First-principles data

formula	symmetry	system	functional	remark	conduction band minimum below the vacuum level [eV]	measured
Ga₃As₂Sb(010) slab	Imm2	18.5 Å thick	DFT-PBEsol	-	4.06	-
aluminum antimonide(110) slab	-	4.4 Å thick	DFT-PBEsol	-	3.81	electron affinity = 3.6 eV ((110) face, photoelectric threshold minus the band gap)
α-copper indium diselenide(110) slab	-	8.2 Å thick	DFT-PBEsol	-	4.39	CuInSe2 (I-42d): electron affinity = 4.58 eV
ScNbCo₂Sb₂(11-20) slab	R3m	4.2 Å thick	DFT (LDA)	-	4.12	-
Y₂ScInN₄(100) slab	I4/mmm	7.2 Å thick	DFT-PBE	-	3.22	-
boron nitride	P-6m2	free-standing 2D crystal, thickness of 2 layers	vdW-DF-cx	doubtful	1.73	BN (cubic, F-43m): electron affinity = -0.3 eV
W2SeTe3	C2/m	sheet, 2 layers	rev-vdW-DF2	-	3.75	-
ordered W₀.₅Mo₀.₅Te₂	Cm	free-standing 2D crystal, thickness of 2 layers	r²SCAN+D3(BJ)	doubtful	3.84	-